In experiments on unstrained SrCu2O2 (I41/amd), a = 5.469, c = 9.826 Å (powder) and the density is 5.51 g/cm³ (single crystal, direct density measurement). When SrCu₂O₂ (#141) (+1.5% equibiaxial strain in (001)) is calculated with DFT (r2SCAN), the lattice constant a is 5.538 Å, the lattice constant c is 9.744 Å, the density is 5.483 g/cm³, the mean distance to the nearest neighbour is 1.960 Å, the shortest distance from Cu to its first shell of neighbours is 1.839 Å and the longest distance from Cu to its first shell of neighbours is 1.839 Å.
We ran DFT (PBEsol) on BaCu₂P₂ (#139) and found that its lowest optical phonon at the zone centre (negative if imaginary) is 78.25 cm⁻¹.
When Pb4SeTe3 (Pmmm) is calculated with vdW-DF3-opt2, the volume is 33 Å³ per atom.
We ran r2SCAN+SOC on Mo₂Al₃ (#12) and found that its formation energy is -0.2 eV per atom.